Crystal	Symmetry	System	Theory	Remark	Result	experiment
ordered Hf$_{0.6}$Ti$_{0.4}$Se$_2$	C2/m, monoclinic	two-dimensional structure, 1 layer	HSE06+D3	-	electron affinity 5.1 eV	-
Y$_5$Sc$_4$In$_4$ (101) surface	I4/m, tetragonal	13.2 Å film	r2SCAN+D3(BJ)	-	work function 3.2 eV	-
ilmenite cobalt titanate	-	-	revTPSS	-	largest spin moment on one atom 2.570 μB	ordered moment = 3.08 μB (ilmenite, for Co, 1.5 K, neutron powder diffraction)
Ba$_5$Sn$_2$Bi	I4/mcm, tetragonal	neutral vacant bismuth site (VBi), 32-atom cell	DFT (r2SCAN)	-	density of states within about 0.4 eV of the Fermi level 0.553 states/eV per atom	-
Sc$_2$Ga$_3$AlN$_6$	C2/m, monoclinic	-	DFT (r2SCAN)	-	volume 10 Å³ per atom	-
Na$_3$Ba$_3$SbBi$_2$	P-62m, hexagonal	-	DFT (PBEsol)	-	formation energy -0.8 eV per atom	-
ScZrRuCo	P4mm	(110) surface, 6.7 Å film	hybrid DFT (HSE06)	doubtful	work function 4.2 eV	-
pyrite-type lead dioxide (001) surface	-	8.1 Å film	DFT (r2SCAN)	-	electron affinity 7.1 eV	-